Computed values

r2SCAN+rVV10 gives CoK$_{2}$O$_{4}$Y in Pm a max. atomic spin moment m$_{s}$ of 2.898 Bohr magnetons.
DFT-r2SCAN gives Au$_{4}$Mg$_{2}$S$_{5}$Se$_{3}$ in P1 a volume per atom of 20.6 A^3/atom.
DFT-HSE06 gives LiNiScSi in F$\bar{4}$3m a calculated minimum vertical band gap of 1.352 eV and a direction-averaged hole mass m$_{h}$ (harmonic mean) of 0.314 m_0.
GFN1-xTB (tight binding) gives CaF2-type NiSi$_{2}$ (ε$_{biax}$ = +1.2% in the (111) plane) a volume per atom of 15.1 A^3/atom. In the lab, unstrained NiSi2 (Fm-3m) shows a volume of 13.17 Å³/atom (diffraction).
PET-OMAD-S (machine-learned potential) predicts that CuAl6Ge2 in P-62m has a formation enthalpy of -0.01 eV atom⁻¹.
optPBE-vdW predicts that S$_{6}$SnTaTi in P3m1 has a DOS near E$_{F}$ (about ±0.2 eV) of 0.331 states/eV per atom.
DFT-r2SCAN predicts that BaGe$_{2}$RhSn in I4mm (cell parameters taken from BaNiSnGe$_{2}$) has an electron-phonon resistivity at 300 K of 21.7 μΩ-cm.
SOGGA gives AlCV$_{2}$ MAX phase in P6$_{3}$/mmc (remark: without LO-TO splitting) a maximum zone-center phonon frequency (no LO-TO splitting) of 733 1/cm.
DFT-PBEsol gives ZnYScSSe3 in P1 (on the lattice of ZnScInSSe3) a lowest optical phonon frequency at Γ (imaginary shown as negative) of 59.38 1/cm, a ⟨ε$_{∞}$⟩ of 6.605 and a long-wavelength index of refraction (isotropic average) of 2.570.
DFT-HSE06 predicts that MoRe$_{2}$Ti in Fm$\bar{3}$m (remark: doubtful: it includes the strain energy of another functional's geometry) has a formation enthalpy of -0.40 eV atom⁻¹.
DFT (LDA) predicts that AlAs$_{2}$NSb$_{2}$ in P3m1 has a volume per atom of 22.1 A^3/atom.
SevenNet-0 (machine-learned potential) gives orthorhombic MgCuO2 in Cmme (-1.5% [010] uniaxial strain) a lowest optical phonon frequency at Γ (imaginary shown as negative) of 112.1 1/cm.
EAM (force field) predicts that Al$_{2}$Mo$_{3}$Ti$_{6}$W in I4mm (remark: doubtful: it relaxed to a cell whose proportions differ from the given one's by over 8%) has a volume per atom of 16.9 A^3/atom.
DSH predicts that AlHSe$_{2}$ in Cm has a calculated energy gap of 3.13 eV.
DFT-r2SCAN gives BeHgS2 in Cm (+1.5% biaxial strain in the (001) plane, other dimensions held) an energy difference ΔE with respect to the unstrained lattice of 4.186 meV per atom and a mean in-plane stress (negative in compression) of 2.234 GPa.
DFT-PBEsol predicts that LaCuAl3 in I4mm has a formation enthalpy of -0.48 eV atom⁻¹.
r2SCAN+rVV10+SOC gives AlInSc$_{2}$ in Cmcm (cell parameters taken from MgSc$_{2}$In) a DOS near E$_{F}$ (about ±0.2 eV) of 0.563 states/eV per atom.
PET-MAD-S 1.6 (machine-learned potential) predicts that C$_{3}$Nb$_{2}$Ta$_{2}$ in R3m has a lowest optical phonon frequency at Γ (imaginary shown as negative) of 77.81 1/cm.
DFT-r2SCAN gives AgAuGe$_{2}$Sr in I$\bar{4}$m2 a theoretical density of 8.347 g/cm³, a ⟨d$_{NN}$⟩ of 2.736 angstrom, a unit-cell parameter a of 4.488 angstrom, a cell length c of 10.62 angstrom and an average nearest-neighbor distance at the 4-coordinate Au site of 2.652 angstrom.
SevenNet-0 (machine-learned potential) predicts that HgMnS$_{2}$ in P3m1 has a volume per atom of 24.6 A^3/atom.
rev-vdW-DF2 predicts that CsH$_{6}$IrSr in F$\bar{4}$3m has a lowest optical phonon frequency at Γ (imaginary shown as negative) of 65.70 1/cm.
DFT-r2SCAN predicts that GePt$_{2}$SnTi$_{2}$ in R3m (remark: without LO-TO splitting) has a maximum zone-center phonon frequency (no LO-TO splitting) of 293 1/cm.
PET-OMAD-S (machine-learned potential) gives RbLi2SeCl in I4mm a volume per atom of 23.6 A^3/atom.
BLYP+D3(BJ) predicts that Mg4Te3Se in Pm-3m (remark: doubtful: the cell and its end members may not have kept one structure) has a formation energy referenced to the Fm$\bar{3}$m phases of MgSe and MgTe of 39.88 meV per atom.
MACE-MPA-0+D3(BJ) (machine-learned potential) predicts that In$_{4}$SSe$_{2}$Te in Pm has a formation enthalpy of -0.46 eV atom⁻¹.
SevenNet-l3i5 (machine-learned potential) predicts that CTiW in I4$_{1}$md (remark: doubtful: it relaxed to a cell whose proportions differ from the given one's by over 8%; without LO-TO splitting) has a maximum zone-center phonon frequency (no LO-TO splitting) of 705 1/cm.
DFT-r2SCAN predicts that Be$_{3}$CdSeTe$_{3}$ in R3m (under an applied pressure of 2 GPa) has a static ε$_{r}$ of 8.6.
DFT-r2SCAN predicts that SrAl4O7 in C2/c has a calculated energy gap of 4.47 eV. Measurements on SrAl4O7 (C2/c) find an optical gap of 5.11 eV (powder, doped with 15% Dy3+, combustion synthesis, UV absorption).
DFT-HSE06 predicts that GeHfO$_{8}$Si$_{2}$ in Immm has a calculated minimum vertical band gap of 4.608 eV and a direction-averaged hole mass m$_{h}$ (harmonic mean) of 1.484 m_0.
DFT-PBEsol predicts that Cu$_{2}$LaLuO$_{2}$Se$_{2}$ in P4mm (-1.6% uniaxial strain parallel to [100]) has a volume per atom of 16.3 A^3/atom.
DFT-PBEsol gives AlGa$_{2}$In$_{3}$Sb$_{6}$ in P31m a formation enthalpy of -0.07 eV atom⁻¹.
DFT-PBEsol predicts that La$_{2}$MgNPt in P4/mmm has a volume per atom of 20.8 A^3/atom.